Relaxed structures from a DFT study of Co on Zr's site in ZrO2 (P42/nmc)

They can include metastable forms and reference structures, such as a clean host or a free molecule. Learned potentials proposed many of the starting structures, and made any amorphous part.

A periodic cell (CoO96Zr47, charge +1, atomic moments summing to 1.9 μB), relaxed in r2SCAN:
144
Lattice="0 -7.2017 10.4544 7.2017 -10.8025 0 7.2017 10.8025 0" pbc="T T T"
O 8.109 -6.282 0.236
O 4.497 -2.725 0.246
O 4.505 4.517 0.237
O 8.099 8.083 0.246
O 4.505 -6.323 0.286
O 8.085 -2.691 0.278
O 11.733 -2.684 0.279
O 0.924 0.905 0.342
O 4.484 0.897 0.344
O 8.09 0.892 0.275
O 11.716 0.901 0.273
O 8.084 4.476 0.285
Zr 8.159 -8.06 1.293
Zr 4.516 -4.512 1.301
Zr 8.084 -4.5 1.29
Zr 11.72 -4.499 1.285
Zr 0.953 -0.933 1.29
Zr 4.442 -0.94 1.299
Zr 8.06 -0.888 1.325
Zr 11.742 -0.884 1.321
Zr 4.446 2.74 1.284
Zr 8.065 2.672 1.329
Zr 11.739 2.676 1.333
Zr 8.085 6.293 1.3
O 9.905 -7.717 2.202
O 2.696 -1.294 2.205
O 2.702 -4.544 2.345
O 6.305 -4.503 2.339
O 9.9 -4.466 2.329
O 9.902 -0.854 2.314
O 9.9 2.656 2.33
O 6.297 6.3 2.341
O 6.387 -8.22 2.363
O 6.217 -0.788 2.367
O 13.588 -0.785 2.362
O 6.212 2.581 2.362
O 4.532 -6.379 2.89
O 8.051 -6.233 2.884
O 0.849 -2.788 2.885
O 4.551 -2.778 2.883
O 8.073 -2.623 2.884
O 11.729 -2.621 2.883
O 8.059 0.899 2.908
O 11.743 0.902 2.907
O 8.071 4.423 2.889
O 4.549 4.577 2.885
O 8.445 -9.896 3.051
O 4.153 0.883 3.053
Zr 9.903 -6.249 3.84
Zr 2.698 -2.76 3.841
Zr 6.418 -9.903 3.904
Zr 2.699 -6.345 3.909
Zr 6.308 -6.304 3.944
Zr 6.297 -2.699 3.938
Zr 9.903 -2.661 3.9
Zr 13.506 -2.705 3.935
Zr 6.183 0.897 3.903
Zr 9.902 0.899 3.874
Zr 6.294 4.497 3.938
Co 2.698 0.899 4.303
O 9.923 -8.187 4.753
O 2.668 -0.818 4.757
O 2.7 -4.574 4.935
O 9.903 -4.43 4.933
O 6.409 -11.691 4.974
O 6.393 -8.116 4.983
O 6.302 -4.501 4.965
O 13.503 -4.506 4.968
O 6.207 -0.888 4.982
O 9.899 -0.881 4.959
O 6.193 2.682 4.977
O 9.912 2.673 4.96
O 4.562 -9.909 5.488
O 8.276 -9.892 5.531
O 4.536 -6.331 5.506
O 8.194 -6.3 5.493
O 11.607 -6.298 5.496
O 0.993 -2.712 5.486
O 4.406 -2.702 5.482
O 8.067 -2.672 5.498
O 11.739 -2.672 5.496
O 4.321 0.889 5.531
O 8.045 0.902 5.488
O 8.069 4.464 5.502
Zr 8.071 -11.741 6.545
Zr 4.493 -8.13 6.531
Zr 0.904 -4.523 6.527
Zr 4.494 -4.518 6.527
Zr 8.11 -4.476 6.529
Zr 11.693 -4.481 6.529
Zr 8.113 -0.876 6.533
Zr 11.697 -0.879 6.537
Zr 8.107 2.672 6.54
Zr 8.06 -8.061 6.567
Zr 11.735 -8.071 6.554
Zr 4.545 -0.943 6.564
O 9.901 -11.727 7.503
O 9.902 -8.098 7.505
O 2.699 -4.486 7.546
O 6.289 -11.713 7.58
O 2.701 -8.094 7.553
O 6.286 -8.098 7.593
O 6.306 -4.497 7.561
O 9.902 -4.531 7.566
O 13.497 -4.499 7.566
O 6.321 -0.912 7.586
O 9.903 -0.884 7.567
O 6.312 2.703 7.585
O 8.088 -13.494 8.091
O 4.5 -9.902 8.102
O 8.086 -9.903 8.11
O 0.9 -6.282 8.134
O 4.498 -6.279 8.136
O 8.088 -6.327 8.117
O 11.713 -6.321 8.114
O 4.515 -2.688 8.091
O 8.121 -2.723 8.114
O 11.686 -2.718 8.115
O 4.518 0.891 8.109
O 8.105 0.904 8.101
Zr 6.291 -13.515 9.143
Zr 2.701 -9.926 9.145
Zr 9.903 -9.886 9.12
Zr 2.699 -6.301 9.144
Zr 9.902 -6.303 9.144
Zr 2.699 -2.685 9.116
Zr 6.317 -2.715 9.149
Zr 6.296 -9.903 9.162
Zr 6.295 -6.307 9.171
Zr 13.501 -6.296 9.167
Zr 9.903 -2.727 9.172
Zr 6.308 0.904 9.166
O 9.912 -11.683 10.141
O 2.699 -8.102 10.145
O 2.707 -4.497 10.136
O 6.306 -15.3 10.194
O 6.294 -11.711 10.188
O 6.293 -8.109 10.203
O 9.911 -8.104 10.153
O 13.518 -8.098 10.196
O 6.296 -4.506 10.191
O 9.894 -4.52 10.189
O 6.308 -0.907 10.188
O 9.894 -0.92 10.183

A periodic cell (CoO96Zr47, charge +3, atomic moments summing to 1.8 μB), relaxed in r2SCAN with forces of up to 0.14 eV/Å left:
144
Lattice="0 -7.2017 10.4544 7.2017 -10.8025 0 7.2017 10.8025 0" pbc="T T T"
O 8.174 -6.271 0.231
O 4.551 -2.819 0.155
O 11.78 -2.63 0.238
O 11.756 0.9 0.238
O 4.517 4.612 0.194
O 8.12 8.092 0.229
O 4.502 -6.323 0.253
O 8.073 -2.662 0.276
O 4.528 0.922 0.348
O 8.028 0.909 0.279
O 8.114 4.468 0.266
O 1.023 0.951 0.391
Zr 4.672 -1.023 1.073
Zr 0.831 -0.915 1.233
Zr 4.479 2.839 1.181
Zr 8.122 6.267 1.226
Zr 8.144 -8.002 1.311
Zr 4.469 -4.564 1.299
Zr 8.082 -4.474 1.282
Zr 11.745 -4.414 1.313
Zr 8.106 -0.88 1.326
Zr 11.697 -0.874 1.318
Zr 11.716 2.683 1.321
Zr 8.036 2.672 1.353
O 9.954 -7.791 2.242
O 6.25 -4.394 2.328
O 9.903 -4.418 2.319
O 9.909 -0.878 2.345
O 13.511 -0.753 2.345
O 3.027 -0.321 2.293
O 9.895 2.765 2.338
O 6.407 6.508 2.333
O 6.347 -8.157 2.362
O 2.663 -4.511 2.383
O 6.226 -0.681 2.382
O 6.123 2.45 2.416
O 4.406 -2.555 2.771
O 1.044 -2.386 2.838
O 4.594 4.655 2.821
O 4.514 -6.302 2.878
O 8.053 -6.203 2.861
O 8.051 -2.595 2.88
O 11.734 -2.633 2.868
O 8.157 0.948 2.899
O 11.677 0.954 2.858
O 8.017 4.416 2.875
O 8.205 -9.842 3.127
O 3.497 0.683 3.075
Zr 9.924 -6.3 3.843
Zr 2.676 -6.363 3.917
Zr 6.293 -6.281 3.945
Zr 6.243 -2.692 3.875
Zr 9.9 -2.695 3.905
Zr 13.551 -2.686 3.903
Zr 9.93 0.899 3.928
Zr 6.235 -9.875 3.969
Zr 2.711 -2.793 3.973
Zr 6.428 0.906 4.039
Zr 6.283 4.497 3.965
Co 9.437 -9.91 4.366
O 9.724 -8.18 4.844
O 2.453 -0.823 4.848
O 9.957 -4.483 4.926
O 6.221 -4.448 4.949
O 6.355 -11.703 4.963
O 6.321 -8.062 4.985
O 2.728 -4.551 4.962
O 13.451 -4.517 4.951
O 6.313 -0.947 4.986
O 9.901 -0.879 4.975
O 6.34 2.739 5.024
O 9.888 2.671 4.997
O 11.601 -6.372 5.449
O 4.381 -2.643 5.442
O 4.581 0.903 5.431
O 4.555 -9.897 5.465
O 4.493 -6.312 5.516
O 8.113 -6.239 5.471
O 0.904 -2.779 5.453
O 8.137 -2.711 5.469
O 11.736 -2.683 5.468
O 8.033 0.895 5.484
O 8.136 4.501 5.514
O 8.063 -9.874 5.605
Zr 8.102 -11.786 6.539
Zr 11.756 -8.144 6.534
Zr 4.505 -4.491 6.538
Zr 8.127 -4.47 6.526
Zr 11.7 -4.506 6.486
Zr 4.577 -0.86 6.53
Zr 8.144 -0.937 6.534
Zr 11.716 -0.907 6.521
Zr 4.525 -8.097 6.566
Zr 8.101 -7.997 6.561
Zr 0.925 -4.535 6.567
Zr 8.133 2.712 6.583
O 9.937 -11.733 7.492
O 9.932 -8.096 7.528
O 6.296 -11.691 7.578
O 2.729 -8.086 7.624
O 6.314 -8.075 7.593
O 2.708 -4.475 7.564
O 6.334 -4.522 7.573
O 9.91 -4.494 7.564
O 13.516 -4.528 7.567
O 6.334 -0.871 7.584
O 9.933 -0.891 7.578
O 6.311 2.697 7.609
O 8.103 -13.472 8.071
O 4.518 -9.889 8.06
O 8.128 -9.922 8.116
O 8.128 -6.314 8.112
O 11.722 -6.29 8.082
O 4.551 -2.705 8.056
O 8.124 -2.673 8.086
O 11.716 -2.722 8.087
O 4.518 0.894 8.078
O 8.135 0.915 8.084
O 0.926 -6.314 8.165
O 4.512 -6.271 8.15
Zr 6.312 -13.517 9.124
Zr 6.333 -9.973 9.097
Zr 2.729 -9.936 9.113
Zr 9.909 -9.859 9.123
Zr 9.939 -6.292 9.13
Zr 13.494 -6.257 9.139
Zr 6.322 -2.671 9.121
Zr 9.925 -2.743 9.145
Zr 2.735 -2.64 9.101
Zr 6.338 0.913 9.136
Zr 2.733 -6.31 9.209
Zr 6.325 -6.257 9.157
O 9.92 -11.635 10.148
O 2.783 -4.461 10.128
O 6.352 -15.286 10.199
O 6.361 -11.749 10.179
O 6.281 -8.127 10.166
O 9.89 -8.074 10.195
O 13.644 -8.067 10.207
O 9.908 -4.533 10.194
O 6.286 -4.445 10.204
O 6.351 -0.888 10.182
O 9.892 -0.928 10.19
O 2.762 -8.158 10.275

A periodic cell (CoO96Zr47, charge -3, atomic moments summing to 2 μB), relaxed in r2SCAN:
144
Lattice="0 -7.2017 10.4544 7.2017 -10.8025 0 7.2017 10.8025 0" pbc="T T T"
O 0.896 0.895 0.204
O 4.495 0.902 0.199
O 4.498 -6.285 0.28
O 8.078 -6.317 0.284
O 4.518 -2.679 0.271
O 8.103 -2.706 0.289
O 11.691 -2.708 0.29
O 8.128 0.903 0.291
O 11.668 0.906 0.29
O 4.512 4.487 0.28
O 8.095 4.519 0.282
O 8.078 8.125 0.272
Zr 8.129 -8.163 1.336
Zr 4.501 -4.465 1.308
Zr 8.101 -4.529 1.326
Zr 11.698 -4.528 1.322
Zr 8.099 -0.899 1.327
Zr 11.697 -0.897 1.325
Zr 0.924 -0.846 1.338
Zr 4.468 -0.841 1.331
Zr 4.469 2.644 1.338
Zr 8.094 2.713 1.314
Zr 11.701 2.716 1.315
Zr 8.095 6.338 1.306
O 6.305 -8.042 2.327
O 9.9 -7.855 2.265
O 2.695 -4.516 2.313
O 6.295 -4.499 2.323
O 9.901 -4.477 2.343
O 2.698 -1.137 2.259
O 6.289 -0.958 2.328
O 13.507 -0.946 2.328
O 9.896 2.681 2.329
O 6.29 2.758 2.33
O 6.3 6.306 2.326
O 9.898 -0.875 2.352
O 8.082 -9.899 2.768
O 4.518 0.904 2.756
O 4.479 -6.297 2.884
O 8.077 -6.226 2.921
O 0.871 -2.755 2.914
O 4.518 -2.767 2.913
O 8.114 -2.703 2.901
O 11.682 -2.7 2.899
O 8.065 0.899 2.897
O 11.726 0.903 2.897
O 8.11 4.506 2.885
O 4.521 4.567 2.917
Zr 6.395 -9.902 3.862
Zr 2.697 -6.261 3.921
Zr 6.284 -6.303 3.925
Zr 9.902 -6.343 3.896
Zr 6.306 -2.691 3.93
Zr 9.898 -2.737 3.939
Zr 13.486 -2.691 3.931
Zr 2.697 -2.649 3.889
Zr 6.194 0.901 3.863
Zr 9.896 0.898 3.929
Zr 6.313 4.497 3.928
Co 9.874 -9.9 4.738
O 6.199 -11.687 4.923
O 6.205 -8.111 4.922
O 6.29 -4.498 4.947
O 13.491 -4.499 4.947
O 6.37 -0.884 4.926
O 9.891 -0.932 4.937
O 6.372 2.688 4.926
O 9.89 2.738 4.921
O 2.691 -4.456 4.956
O 9.886 -4.54 4.976
O 9.887 -7.954 5.073
O 2.693 -1.044 5.073
O 4.379 -9.9 5.533
O 7.919 -9.904 5.528
O 4.474 -6.277 5.493
O 7.975 -6.306 5.53
O 11.793 -6.306 5.524
O 0.776 -2.688 5.524
O 4.603 -2.689 5.521
O 8.103 -2.718 5.52
O 11.676 -2.722 5.52
O 4.641 0.906 5.521
O 8.2 0.901 5.531
O 8.103 4.528 5.494
Zr 8.143 -11.697 6.542
Zr 4.509 -8.098 6.504
Zr 8.141 -8.108 6.534
Zr 11.648 -8.105 6.538
Zr 0.885 -4.482 6.522
Zr 4.504 -4.482 6.521
Zr 8.096 -4.518 6.536
Zr 11.695 -4.517 6.539
Zr 4.458 -0.89 6.535
Zr 8.087 -0.894 6.522
Zr 11.707 -0.895 6.52
Zr 8.085 2.705 6.504
O 2.695 -8.091 7.545
O 6.305 -11.706 7.557
O 6.303 -8.098 7.556
O 2.694 -4.509 7.554
O 6.295 -4.493 7.568
O 9.896 -4.492 7.575
O 13.495 -4.495 7.568
O 6.288 -0.9 7.559
O 9.895 -0.9 7.56
O 6.286 2.704 7.553
O 9.901 -11.725 7.654
O 9.894 -8.076 7.655
O 8.105 -13.519 8.131
O 4.502 -9.898 8.122
O 8.117 -9.902 8.128
O 0.884 -6.3 8.083
O 4.505 -6.298 8.08
O 8.105 -6.284 8.13
O 11.687 -6.286 8.13
O 4.487 -2.717 8.128
O 8.093 -2.697 8.13
O 11.699 -2.697 8.129
O 4.475 0.903 8.127
O 8.09 0.91 8.122
Zr 2.695 -9.885 9.142
Zr 6.297 -9.89 9.15
Zr 2.696 -6.303 9.101
Zr 6.292 -6.301 9.129
Zr 13.5 -6.303 9.132
Zr 9.896 -2.682 9.146
Zr 6.293 0.911 9.148
Zr 6.3 -13.505 9.157
Zr 9.896 -9.911 9.19
Zr 9.895 -6.302 9.184
Zr 2.696 -2.708 9.178
Zr 6.29 -2.703 9.156
O 6.264 -15.316 10.173
O 6.302 -11.696 10.167
O 9.895 -11.721 10.22
O 2.7 -8.083 10.152
O 6.334 -8.086 10.171
O 9.9 -8.109 10.217
O 13.454 -8.089 10.168
O 2.693 -4.527 10.165
O 6.333 -4.512 10.17
O 9.893 -4.476 10.18
O 6.292 -0.893 10.17
O 9.897 -0.876 10.168

A periodic cell (CoO96Zr47, charge -2, atomic moments summing to 2.9 μB), relaxed in r2SCAN:
144
Lattice="0 -7.2017 10.4544 7.2017 -10.8025 0 7.2017 10.8025 0" pbc="T T T"
O 0.887 0.899 0.24
O 4.513 0.897 0.24
O 4.498 -6.295 0.28
O 8.094 -6.31 0.281
O 4.508 -2.692 0.275
O 8.111 -2.703 0.288
O 11.693 -2.705 0.288
O 8.116 0.901 0.277
O 11.689 0.901 0.277
O 4.508 4.493 0.281
O 8.105 4.508 0.281
O 8.094 8.111 0.275
Zr 8.122 -8.132 1.322
Zr 4.496 -4.486 1.309
Zr 8.109 -4.517 1.317
Zr 11.696 -4.517 1.318
Zr 0.92 -0.873 1.32
Zr 4.481 -0.873 1.321
Zr 8.101 -0.893 1.318
Zr 11.703 -0.893 1.318
Zr 4.481 2.67 1.321
Zr 8.1 2.701 1.311
Zr 11.705 2.7 1.311
Zr 8.107 6.318 1.309
O 6.314 -8.101 2.329
O 9.902 -7.923 2.296
O 2.7 -4.538 2.317
O 6.301 -4.5 2.327
O 9.902 -4.463 2.332
O 2.701 -1.076 2.294
O 6.288 -0.899 2.33
O 9.902 -0.886 2.333
O 13.516 -0.899 2.329
O 6.289 2.701 2.328
O 9.902 2.687 2.322
O 6.303 6.302 2.327
O 8.151 -9.901 2.842
O 4.451 0.9 2.842
O 4.501 -6.311 2.886
O 8.085 -6.26 2.912
O 0.886 -2.738 2.909
O 4.517 -2.741 2.91
O 8.101 -2.691 2.894
O 11.703 -2.691 2.894
O 8.089 0.898 2.893
O 11.716 0.899 2.893
O 4.516 4.541 2.912
O 8.102 4.49 2.885
Zr 6.382 -9.905 3.892
Zr 9.901 -6.408 3.944
Zr 2.701 -6.263 3.925
Zr 6.292 -6.297 3.915
Zr 6.307 -2.705 3.918
Zr 9.902 -2.74 3.934
Zr 13.498 -2.706 3.917
Zr 2.702 -2.592 3.942
Co 2.7 0.9 3.914
Zr 6.221 0.9 3.892
Zr 9.902 0.898 3.915
Zr 6.31 4.506 3.915
O 6.233 -11.722 4.926
O 6.235 -8.084 4.926
O 2.7 -4.462 4.942
O 6.366 -0.918 4.927
O 9.904 -0.917 4.935
O 6.371 2.72 4.925
O 9.901 2.717 4.927
O 9.902 -8.167 5
O 6.301 -4.502 4.957
O 9.902 -4.54 4.952
O 13.505 -4.501 4.957
O 2.701 -0.836 5
O 4.448 -9.903 5.521
O 7.903 -9.902 5.54
O 4.471 -6.279 5.5
O 8.093 -6.324 5.507
O 11.711 -6.325 5.507
O 0.891 -2.675 5.506
O 4.511 -2.677 5.507
O 8.131 -2.723 5.512
O 11.674 -2.723 5.512
O 4.7 0.9 5.54
O 8.156 0.898 5.522
O 8.131 4.524 5.5
Zr 8.124 -11.675 6.522
Zr 4.507 -8.101 6.509
Zr 8.125 -8.129 6.519
Zr 11.679 -8.13 6.519
Zr 0.902 -4.482 6.524
Zr 4.498 -4.484 6.524
Zr 8.109 -4.519 6.531
Zr 11.696 -4.519 6.53
Zr 4.479 -0.872 6.522
Zr 8.099 -0.901 6.519
Zr 11.706 -0.9 6.518
Zr 8.095 2.701 6.508
O 6.301 -11.709 7.555
O 9.902 -11.708 7.597
O 2.7 -8.097 7.55
O 6.302 -8.096 7.553
O 9.902 -8.099 7.595
O 2.7 -4.504 7.558
O 6.301 -4.5 7.555
O 9.903 -4.499 7.566
O 13.502 -4.5 7.554
O 6.301 -0.906 7.556
O 9.902 -0.901 7.559
O 6.301 2.707 7.553
O 8.105 -13.519 8.125
O 4.504 -9.899 8.121
O 8.116 -9.904 8.128
O 0.895 -6.294 8.1
O 4.505 -6.294 8.1
O 8.107 -6.286 8.12
O 11.696 -6.289 8.12
O 4.497 -2.718 8.126
O 8.103 -2.709 8.124
O 11.701 -2.708 8.123
O 4.486 0.9 8.128
O 8.098 0.902 8.121
Zr 6.301 -13.504 9.148
Zr 2.7 -9.894 9.14
Zr 6.302 -9.9 9.145
Zr 2.7 -6.307 9.114
Zr 6.301 -6.304 9.134
Zr 13.502 -6.304 9.134
Zr 6.301 -2.701 9.148
Zr 9.902 -2.692 9.147
Zr 6.299 0.903 9.145
Zr 9.901 -9.906 9.178
Zr 9.902 -6.301 9.156
Zr 2.7 -2.711 9.157
O 6.28 -15.309 10.167
O 6.304 -11.7 10.167
O 9.901 -11.717 10.191
O 2.701 -8.087 10.162
O 6.325 -8.099 10.167
O 9.902 -8.1 10.19
O 13.479 -8.099 10.167
O 2.7 -4.523 10.168
O 6.322 -4.506 10.167
O 9.903 -4.495 10.172
O 6.299 -0.898 10.168
O 9.902 -0.887 10.168

A periodic cell (CoO96Zr47, atomic moments summing to 4.7 μB), relaxed in r2SCAN:
144
Lattice="0 -7.2017 10.4544 7.2017 -10.8025 0 7.2017 10.8025 0" pbc="T T T"
O 4.507 -6.315 0.281
O 8.098 -6.288 0.25
O 4.509 -2.715 0.251
O 8.09 -2.69 0.29
O 11.713 -2.689 0.289
O 0.926 0.899 0.319
O 4.477 0.902 0.319
O 8.098 0.9 0.271
O 11.706 0.898 0.271
O 4.508 4.517 0.251
O 8.096 4.488 0.28
O 8.092 8.087 0.251
Zr 8.126 -8.071 1.292
Zr 4.503 -4.507 1.304
Zr 8.1 -4.5 1.301
Zr 11.707 -4.497 1.3
Zr 0.922 -0.933 1.293
Zr 4.479 -0.929 1.292
Zr 8.084 -0.883 1.322
Zr 11.72 -0.884 1.324
Zr 4.48 2.736 1.289
Zr 8.086 2.683 1.321
Zr 11.717 2.682 1.322
Zr 8.099 6.293 1.301
O 9.904 -7.853 2.252
O 2.701 -4.499 2.338
O 6.303 -4.502 2.332
O 9.903 -4.505 2.336
O 2.701 -1.153 2.253
O 9.901 -0.896 2.326
O 9.902 2.697 2.33
O 6.301 6.302 2.334
O 6.347 -8.201 2.35
O 6.256 -0.803 2.355
O 13.548 -0.807 2.355
O 6.256 2.607 2.351
O 4.514 -6.331 2.88
O 8.064 -6.272 2.885
O 0.863 -2.735 2.884
O 4.54 -2.735 2.882
O 8.09 -2.671 2.883
O 11.715 -2.672 2.884
O 8.102 0.904 2.894
O 11.701 0.896 2.894
O 4.54 4.533 2.887
O 8.089 4.473 2.881
O 8.31 -9.904 2.977
O 4.293 0.895 2.979
Zr 9.903 -6.355 3.888
Zr 2.701 -6.295 3.933
Zr 6.293 -6.288 3.915
Zr 2.701 -2.652 3.888
Zr 6.31 -2.716 3.914
Zr 9.902 -2.711 3.933
Zr 13.495 -2.715 3.915
Co 2.701 0.9 3.918
Zr 9.901 0.899 3.896
Zr 6.31 4.513 3.916
Zr 6.338 -9.903 3.953
Zr 6.264 0.9 3.953
O 9.904 -8.312 4.869
O 2.701 -4.487 4.922
O 9.901 -4.518 4.926
O 2.698 -0.692 4.868
O 9.902 2.687 4.95
O 6.258 -11.754 4.954
O 6.256 -8.052 4.95
O 6.302 -4.502 4.968
O 13.504 -4.503 4.969
O 6.345 -0.952 4.951
O 9.902 -0.89 4.951
O 6.344 2.75 4.953
O 4.544 -9.903 5.492
O 4.458 -6.281 5.507
O 8.183 -6.347 5.487
O 11.619 -6.346 5.488
O 0.982 -2.658 5.482
O 4.42 -2.658 5.482
O 8.144 -2.723 5.504
O 11.662 -2.723 5.505
O 8.059 0.9 5.492
O 8.144 4.519 5.507
O 7.834 -9.901 5.584
O 4.767 0.899 5.583
Zr 8.068 -11.681 6.543
Zr 4.499 -8.099 6.52
Zr 8.066 -8.124 6.549
Zr 11.735 -8.125 6.546
Zr 0.912 -4.475 6.522
Zr 4.488 -4.475 6.525
Zr 8.115 -4.527 6.527
Zr 11.687 -4.527 6.525
Zr 4.537 -0.88 6.546
Zr 8.107 -0.906 6.519
Zr 11.699 -0.908 6.519
Zr 8.103 2.704 6.522
O 9.903 -11.699 7.518
O 9.902 -8.115 7.521
O 6.285 -11.717 7.58
O 2.7 -8.101 7.552
O 6.285 -8.084 7.585
O 2.699 -4.478 7.551
O 6.303 -4.501 7.555
O 9.903 -4.531 7.564
O 13.501 -4.501 7.553
O 6.32 -0.922 7.579
O 9.902 -0.895 7.564
O 6.315 2.711 7.586
O 8.091 -13.502 8.102
O 4.499 -9.9 8.101
O 8.101 -9.902 8.139
O 0.9 -6.287 8.127
O 4.497 -6.281 8.128
O 8.094 -6.306 8.116
O 11.712 -6.308 8.115
O 4.509 -2.701 8.102
O 8.115 -2.722 8.112
O 11.691 -2.718 8.113
O 4.502 0.894 8.139
O 8.104 0.897 8.101
Zr 6.288 -13.509 9.143
Zr 2.701 -9.916 9.127
Zr 2.699 -6.305 9.143
Zr 9.902 -6.299 9.142
Zr 2.699 -2.691 9.122
Zr 6.314 -2.705 9.142
Zr 6.291 -9.904 9.154
Zr 9.903 -9.89 9.153
Zr 6.297 -6.3 9.154
Zr 13.506 -6.299 9.154
Zr 9.901 -2.713 9.153
Zr 6.314 0.9 9.155
O 2.701 -8.107 10.149
O 2.702 -4.494 10.144
O 6.308 -15.304 10.184
O 6.298 -11.707 10.18
O 9.903 -11.694 10.164
O 6.292 -8.103 10.19
O 9.902 -8.097 10.169
O 13.513 -8.102 10.189
O 6.295 -4.501 10.184
O 9.903 -4.511 10.18
O 6.305 -0.903 10.178
O 9.901 -0.912 10.18

A periodic cell (CoO96Zr47, charge +2, atomic moments summing to 2.9 μB), relaxed in r2SCAN:
144
Lattice="0 -7.2017 10.4544 7.2017 -10.8025 0 7.2017 10.8025 0" pbc="T T T"
O 8.164 -6.301 0.243
O 4.548 -2.814 0.171
O 11.767 -2.658 0.232
O 11.739 0.884 0.235
O 4.533 4.596 0.206
O 4.502 -6.32 0.251
O 8.076 -2.681 0.271
O 1.005 0.94 0.312
O 8.039 0.893 0.275
O 8.107 4.454 0.258
O 8.132 8.104 0.256
O 4.514 0.902 0.36
Zr 4.649 -1.021 1.105
Zr 4.469 2.817 1.192
Zr 8.12 6.263 1.213
Zr 8.132 -8.053 1.324
Zr 4.471 -4.562 1.313
Zr 8.103 -4.502 1.283
Zr 11.739 -4.431 1.327
Zr 0.846 -0.886 1.257
Zr 8.105 -0.898 1.325
Zr 11.686 -0.895 1.302
Zr 11.691 2.68 1.299
Zr 8.022 2.657 1.352
O 9.944 -7.801 2.243
O 6.311 -8.09 2.344
O 6.275 -4.454 2.324
O 9.91 -4.425 2.322
O 9.913 -0.897 2.338
O 13.493 -0.821 2.328
O 2.935 -0.526 2.307
O 9.89 2.754 2.324
O 6.404 6.475 2.333
O 2.651 -4.509 2.365
O 6.231 -0.693 2.372
O 6.123 2.406 2.4
O 4.457 -2.635 2.791
O 11.69 0.944 2.846
O 4.595 4.62 2.829
O 4.492 -6.282 2.88
O 8.077 -6.229 2.885
O 11.733 -2.666 2.869
O 8.06 -2.618 2.875
O 1.034 -2.4 2.873
O 8.172 0.928 2.889
O 8.013 4.399 2.861
O 8.131 -9.845 2.97
O 3.467 0.582 3.019
Zr 6.26 -9.881 3.922
Zr 2.663 -6.351 3.908
Zr 9.932 -6.368 3.879
Zr 6.289 -6.307 3.915
Zr 6.269 -2.732 3.889
Zr 9.906 -2.727 3.91
Zr 13.556 -2.671 3.89
Zr 9.941 0.889 3.925
Zr 2.733 -2.752 3.973
Zr 6.442 0.89 4.045
Zr 6.289 4.524 3.969
Co 9.439 -9.965 4.274
O 6.349 -11.694 4.947
O 9.884 -8.214 4.909
O 2.739 -4.526 4.945
O 9.973 -4.518 4.928
O 6.326 -8.087 4.965
O 6.274 -4.49 4.955
O 13.49 -4.493 4.954
O 6.373 -0.984 4.967
O 9.905 -0.895 4.958
O 2.613 -0.834 4.97
O 9.885 2.674 4.969
O 6.393 2.751 4.991
O 4.535 -9.902 5.46
O 8.089 -9.887 5.541
O 11.675 -6.353 5.461
O 4.498 -6.32 5.511
O 8.158 -6.291 5.475
O 0.929 -2.744 5.468
O 4.449 -2.678 5.451
O 8.172 -2.744 5.475
O 11.731 -2.69 5.47
O 4.726 0.885 5.457
O 8.053 0.884 5.484
O 8.161 4.519 5.498
Zr 11.738 -8.156 6.498
Zr 4.52 -4.51 6.539
Zr 8.139 -4.508 6.52
Zr 11.715 -4.505 6.495
Zr 8.136 -0.956 6.525
Zr 4.557 -0.875 6.511
Zr 11.721 -0.906 6.511
Zr 8.131 -11.773 6.556
Zr 4.535 -8.108 6.551
Zr 8.132 -8.034 6.56
Zr 0.934 -4.518 6.55
Zr 8.125 2.717 6.558
O 6.309 -11.695 7.563
O 9.95 -11.737 7.552
O 2.733 -8.099 7.59
O 6.333 -8.097 7.574
O 9.945 -8.099 7.556
O 2.717 -4.497 7.556
O 6.344 -4.535 7.57
O 9.92 -4.501 7.56
O 13.532 -4.521 7.563
O 6.33 -0.896 7.568
O 9.936 -0.899 7.564
O 6.31 2.691 7.586
O 8.119 -13.476 8.081
O 4.527 -9.899 8.064
O 8.142 -9.933 8.096
O 0.929 -6.328 8.125
O 4.527 -6.292 8.149
O 8.136 -6.325 8.11
O 11.73 -6.285 8.083
O 4.548 -2.73 8.066
O 8.129 -2.685 8.083
O 11.726 -2.726 8.089
O 4.517 0.887 8.078
O 8.133 0.904 8.086
Zr 6.321 -13.53 9.13
Zr 6.338 -9.974 9.1
Zr 2.728 -9.938 9.108
Zr 9.924 -9.888 9.133
Zr 9.954 -6.309 9.13
Zr 13.513 -6.279 9.126
Zr 2.741 -2.66 9.117
Zr 6.327 -2.679 9.118
Zr 9.929 -2.746 9.136
Zr 6.338 0.914 9.124
Zr 2.731 -6.323 9.182
Zr 6.339 -6.275 9.156
O 2.794 -4.48 10.127
O 6.336 -15.306 10.186
O 6.365 -11.751 10.168
O 9.916 -11.662 10.172
O 2.765 -8.158 10.221
O 6.279 -8.136 10.163
O 9.891 -8.094 10.192
O 13.629 -8.078 10.193
O 6.287 -4.466 10.2
O 9.92 -4.537 10.182
O 6.362 -0.889 10.167
O 9.886 -0.934 10.175
